Calculated properties

the BaAs$_{2}$(010) surface (No. 7) was studied in r²SCAN+rVV10, where its surface energy γ equals 0.67 J/m2.
Na2Mg2O3 (P21/c) was studied in DD-RSH-CAM, where its calculated difference between the lowest direct and fundamental band gaps (E$_{dir}$ − E$_{g}$) in DD-RSH-CAM equals 0.00 eV.
Cd$_{2}$HgTe$_{2}$S (No. 36) was studied in HSE06 hybrid DFT, where its calculated minimum direct band gap equals 1.18 eV.
In8Mo12O47 (P1) was studied in r2SCAN meta-GGA, where its ΔH$_{f}$ equals -1.99 eV atom⁻¹.
barium copper tin sulfide (No. 152) was studied in r²SCAN+rVV10, where its theoretical density equals 4.66 g/cm^3, its formation energy ΔE$_{cp}$ relative to the most competing phases equals -9 meV/atom and its cohesive energy of the solid equals 4.26 eV atom⁻¹. Measurements on BaCu2SnS4 (trigonal, P31) find a density of 4.574 g/cm³ (single crystal, calculated from X-ray cell).
Within r²SCAN, against HSE06's band edges, a substitutional Li impurity at the Zn site (LiZn) in ZnSr$_{2}$S$_{3}$ (No. 62) is found to have an acceptor level above the VBM of 0.59 eV and a trap depth of the deepest defect level, relative to the nearest band edge of 0.59 eV.
Within HSE06 hybrid DFT, La3IrSi6O18 (P3) is found to have a calculated bandgap energy of 4.03 eV.
CuIrHf (No. 74) was studied in r2SCAN meta-GGA, where its ΔH$_{f}$ equals -0.58 eV atom⁻¹.
Within r²SCAN+rVV10, GaCsS$_{2}$-mC16 (No. 15) is found to have a mean atomic volume of 30.1 Å3/atom. When it is measured, the volume is 30.83 Å³/atom (diffraction).
sodium tetrabromogallate (No. 62) was studied in r²SCAN+rVV10, where its calculated bandgap energy equals 4.04 eV.
the indium trifluoride(01$\bar{1}$2) surface (No. 167) was studied in r2SCAN meta-GGA, where its surface energy γ equals 0.78 J/m2.
Within r2SCAN meta-GGA, Sc$_{2}$Ba$_{9}$Si$_{6}$O$_{24}$ (No. 148) is found to have a bulk modulus K of 90 GPa.
Y$_{2}$SrSe$_{4}$ (No. 62) was studied in r²SCAN+rVV10, where its theoretical density equals 5.01 g/cm^3, its formation energy ΔE$_{cp}$ relative to the most competing phases equals -34 meV/atom and its cohesive energy of the solid equals 5.34 eV atom⁻¹. As measured, it has a density of 5 g/cm³ (CaFe2O4 type, X-ray density).
Within HSE06 hybrid DFT, BeHg$_{3}$S$_{4}$ (No. 121) is found to have a calculated bandgap energy of 1.41 eV.
ReNa$_{3}$N$_{3}$ (No. 14) was studied in HSE06 hybrid DFT, where its calculated minimum direct band gap equals 2.93 eV.
Zr$_{5}$Sb$_{3}$Se (No. 193) was studied in r²SCAN+rVV10, where its theoretical density equals 7.79 g/cm^3, its formation energy ΔE$_{cp}$ relative to the most competing phases equals 29 meV/atom, its cohesive energy of the solid equals 5.55 eV atom⁻¹ and its D(E$_{F}$) equals 0.61 per eV per atom.
ScY$_{2}$S$_{3}$ (No. 164) was studied in r2SCAN meta-GGA, where its bulk modulus K equals 101 GPa.
AlAgTeS (No. 9) was studied in HSE06 hybrid DFT, where its mean atomic volume equals 25.7 Å3/atom.
Within r2SCAN meta-GGA, the (013) surface of WCoSi (Pnma) is found to have a work function Φ of 4.58 eV.
BeZnSi$_{2}$N$_{4}$ (No. 82) was studied in a search for surface states (r²SCAN) (remark: may differ on a face or cut of like energy), where its semilocal-DFT surface bandgap equals 3.18 eV.
Within r2SCAN meta-GGA, beta-brass (CuZn) (Pm-3m) is found to have a theoretical density of 8.61 g/cm^3, a formation energy ΔE$_{cp}$ relative to the most competing phases of 2 meV/atom, a cohesive energy of the solid of 2.79 eV atom⁻¹ and a D(E$_{F}$) of 0.23 per eV per atom. In experiments on CuZn (Pm-3m), the density is 8.32 g/cm³ (zhanghengite, calculated from X-ray cell).
Within r²SCAN+U, beta′-lithium nickel phosphate is found to have a shear modulus of 72 GPa and a Young modulus of 183 GPa.
Na4CrO5 (P-1) was studied in r²SCAN+U, where its ΔH$_{f}$ equals -1.80 eV atom⁻¹.
ZnNi$_{2}$La$_{2}$ (No. 71) was studied in BEEF-vdW, where its theoretical density equals 7.18 g/cm^3 and its D(E$_{F}$) equals 0.92 per eV per atom.